PET-OMAD-S (machine-learned potential) predicts that ordered In₀.₅Al₀.₅N in Cm, No. 8 has an average volume per atom of 12.8 A^3/atom.
PET-OMat-S (machine-learned potential) gives La4Mn3FeSi4 in Pmm2 (+3% biaxial strain in the (001) plane) an average volume per atom of 21.2 A^3/atom.
In the lab, unstrained Au (Fm-3m) shows a volume of 16.88 Å³/atom (293 K, diffraction). PET-OMAD-S (machine-learned potential) gives fcc Au (under biaxial strain of -0.8% in the (001) plane) an average volume per atom of 16.9 A^3/atom.
PET-OMat-S (machine-learned potential) gives Fe5Ni in C2/m (-1.2% uniaxial strain along [010]) an average volume per atom of 11.5 A^3/atom.
PET-OMat-S (machine-learned potential) predicts that ordered W₀.₅Mo₀.₅N in P6₃/mmc, No. 194 (uniaxial strain ε = +1.5% along [0001]) has an average volume per atom of 10.2 A^3/atom.
Measurements on Si3N4 (P31c) find a volume of 10.49 Å³/atom (diffraction). r2SCAN gives alpha-Si3N4 in P31c an average volume per atom of 10.4 A^3/atom.
PBE predicts that HfZr₂Ta₃N₆ in Pmm2, No. 25 (under biaxial strain of -1% in the (010) plane) has an average volume per atom of 11.2 A^3/atom.
LDA predicts that CuPt-ordered Ga₀.₅Al₀.₅As in R3m, No. 160 has an average volume per atom of 22.3 A^3/atom.
PBE gives Cd5STe4 in I4/mmm an average volume per atom of 27.5 A^3/atom.
PBE gives LaFe₉Ge₄ in I4/mcm, No. 140 an average volume per atom of 14.0 A^3/atom.
LDA gives InGaCdO₄ in R3m, No. 160 an average volume per atom of 12.6 A^3/atom.
Experiment gives unstrained VO (Fm-3m) a volume of 8.57 Å³/atom (diffraction). PBE+U predicts that VO in R-3m (+0.5% uniaxial strain along [0001]) has an average volume per atom of 10.5 A^3/atom.
Experiment gives unstrained Cs2AgBiCl6 (Fm-3m) a volume of 31.43 Å³/atom (293 K, diffraction). LDA gives Cs2AgBiCl6 double perovskite in Fm-3m (-3.6% biaxial strain in the (111) plane) an average volume per atom of 28.4 A^3/atom.
PBE+D3(BJ) predicts that HfSTe in P3m1, No. 156 (uniaxial strain ε = +1% along [112̄0]) has an average volume per atom of 25.3 A^3/atom.
LDA gives ordered Ge₀.₇₅Si₀.₂₅ in P6̄m2, No. 187 (uniaxial strain ε = +2% along [0001]) an average volume per atom of 22.1 A^3/atom.
Experiment gives Rb2WCl6 (Fm-3m) a volume of 27.42 Å³/atom (293 K, diffraction). LDA gives vacancy-ordered double perovskite Rb₂WCl₆ an average volume per atom of 24.0 A^3/atom.